Computed values

| Crystal | Space group | System | Functional | Remark | Result | experiment |
|---|---|---|---|---|---|---|
| ScNiGe | P6$_3$mc, #186 | - | WC | doubtful: it includes the strain energy of another functional's geometry | formation energy from the elements -0.8 eV/atom | - |
| Ga4InCuY | P4/mmm, #123 | - | r²SCAN | - | mean atomic volume 19 A^3/atom | - |
| HfZr$_2$C$_3$ | P3m1, #156 | under biaxial strain of +1.6% in the (0001) plane | r²SCAN | - | min. optical phonon freq. at Γ (imag. as negative) 85.19 cm-1 | - |
| Ba$_2$CdC$_3$N$_6$ | C2/m, #12 | - | GGA-PBEsol | - | mean atomic volume 17 A^3/atom | - |
| GaAl$_3$As$_3$Sb | R3m, #160 | - | PET-OMAD-S (machine-learned potential) | - | second-order elastic constant C$_{44}$ 30.27 GPa; VRH Poisson's ratio 0.266; empirically predicted hardness H$_V$ 5.150 GPa; aggregate compressional wave velocity V$_P$ 5.019 km/s; speed of sound (shear waves, polycrystal) 2.836 km/s; elastic Debye temperature θ$_D$ 324.1 K | - |
| HgCd$_4$SeTe$_4$ | R3m, #160 | +1.5% (0001) biaxial strain, out-of-plane dimension fixed | Stillinger-Weber (force field) | without LO-TO splitting | maximum zone-center phonon frequency (no LO-TO splitting) 227 cm-1 | - |
| BaSrZn$_2$O$_2$S$_2$ | P3m1, #156 | - | LC-ωPBE | - | calculated energy gap 8.7 eV | - |
| Ca8N2Bi2TeSe | Amm2 | - | r²SCAN | without LO-TO splitting | maximum zone-center phonon frequency (no LO-TO splitting) 461 cm-1 | - |
| Cs$_2$ZrBrCl$_5$ | Cm, #8 | - | r²SCAN | - | highest phonon frequency at q = 0 for the cell used in the calculation 312.2 cm-1; mixing energy relative to Cs$_2$ZrCl$_6$ and Cs$_2$ZrBr$_6$ in the P$\bar{3}$m1 structure 2.790 meV/atom | - |
| ScCu$_2$Ga$_4$ | R$\bar{3}$m, #166 | - | GGA-PBEsol | - | N(E) within ~0.2 eV of E$_F$ 0.278 states/eV per atom; Voigt–Reuss–Hill shear modulus 43.10 GPa; isotropic Young's modulus in the Voigt–Reuss–Hill (VRH) scheme 113.1 GPa; second-order elastic constant C$_{11}$ 175.3 GPa; second-order elastic constant C$_{12}$ 62.51 GPa; second-order elastic constant C$_{13}$ 71.39 GPa | - |
| CuSi$_2$P$_3$ | Imm2, #44 | under 6 GPa pressure | PET-OMAD-S (machine-learned potential) | - | mean atomic volume 17 A^3/atom | - |
| Mn4Pt4BiSb3 | P-43m | - | HSE | - | calculated energy gap 0.0 eV | - |
| LaIrAs | I4$_1$md, #109 | under biaxial strain of -1% in the (100) plane | GGA-PBEsol | - | calculated energy gap 0.0 eV | unstrained LaIrAs (I41md): band gap = 0 eV (a metal, no gap) |
| KClF6 | R-3 | +2.25% uniaxial strain along [11-20] | r2SCAN+D3(BJ) | - | mean atomic volume 14 A^3/atom | - |
| MgZrRu$_4$ | F$\bar{4}$3m, #216 | - | r²SCAN | - | formation energy from the elements -0.2 eV/atom | - |
| VFeRhPt | Pmmm | -0.5% uniaxial strain along [001] | PBEsol+DMFT | - | calculated energy gap 0.0 eV | - |
| FrRb$_2$Ag$_3$Bi$_2$ | R$\bar{3}$m, #166 | - | GGA-PBEsol | - | min. optical phonon freq. at Γ (imag. as negative) 28.70 cm-1 | - |
| Na$_6$Al$_2$AsP$_3$ | Cm, #8 | - | vdW-DF-C09 | - | mixing energy relative to Na$_3$AlAs$_2$ and Na$_3$AlP$_2$ in the Ibam structure 0.769 meV/atom | - |
| ordered In$_{0.5}$Ga$_{0.5}$Te | P3m1, #156 | under biaxial strain of -1.2% in the (0001) plane | HSEsol | - | calculated minimum vertical band gap 1.096 eV | - |
| BaCu$_2$Se$_2$ | I4$_1$/amd, #141 | - | mBEEF | - | mean atomic volume 29 A^3/atom | BaCu2Se2 (Pnma): volume = 21.78 Å³/atom (diffraction) |
| TaNbCr4 | F-43m | - | r²SCAN | - | N(E) within ~0.2 eV of E$_F$ 0.921 states/eV per atom | - |
| Ba$_3$LaO$_4$ | C2/m, #12 | under biaxial strain of -3% in the (001) plane | r²SCAN | - | mean atomic volume 19 A^3/atom | - |
| V$_2$W$_3$C$_2$N$_3$ | P$\bar{6}$m2, #187 | - | GGA-PBEsol | - | N(E) within ~0.2 eV of E$_F$ 0.278 states/eV per atom; Voigt–Reuss–Hill shear modulus 246.5 GPa; isotropic Young's modulus in the Voigt–Reuss–Hill (VRH) scheme 606.0 GPa; second-order elastic constant C$_{11}$ 687.4 GPa; second-order elastic constant C$_{12}$ 192.2 GPa; second-order elastic constant C$_{13}$ 192.2 GPa | - |
| ScGeSb | P4/nmm, #129 | - | r²SCAN | - | N(E) within ~0.2 eV of E$_F$ 0.593 states/eV per atom; direction-averaged ω$_p$ 5.480 eV; bare in-plane plasma frequency ω$_p$,ab 6.312 eV; direction-averaged resistivity scaling figure of merit (ρ$_{0λ}$) 11.76 10⁻¹⁶ Ω m²; in-plane ρλ product 9.272 10⁻¹⁶ Ω m²; ρ$_{0λ}$ along c 25.37 10⁻¹⁶ Ω m² | - |
| Ru$_3$Si | Fm$\bar{3}$m, #225 | - | DFT-LDA | - | net spin moment 0.3 μB/atom | - |
| CrMoPt$_4$ | P4/mmm, #123 | - | DFT-LDA | - | N(E) within ~0.4 eV of E$_F$ 0.885 states/eV per atom | - |
| In2Ga3P4Sb | R3m | +1.6% biaxial strain in the (0001) plane, other dimensions held | SOGGA | - | E$_{strained}$ − E$_{unstrained}$ 5.848 meV/atom; average in-plane stress (σ$_{xx}$ + σ$_{yy}$)/2 (tensile > 0) 2.509 GPa | - |
| Y3Sb2Te | P-3m1 | - | SG4 | - | N(E) within ~0.2 eV of E$_F$ 0.295 states/eV per atom | - |
| Zr$_6$ZnSn | Pm$\bar{3}$, #200 | - | PET-OMat-S (machine-learned potential) | - | min. optical phonon freq. at Γ (imag. as negative) 97.21 cm-1 | - |
| BaNbAuAs$_2$ | I$\bar{4}$m2, #119 | - | HSE | doubtful: it includes the strain energy of another functional's geometry | formation energy from the elements -0.7 eV/atom | - |
| ZnHfN$_2$ | I4$_1$/amd, #141 | - | HSE | - | calculated minimum vertical band gap 2.402 eV | - |
| TiPdAl | P6$_3$/mmc, #194 | - | r²SCAN | - | N(E) within ~0.2 eV of E$_F$ 0.707 states/eV per atom | - |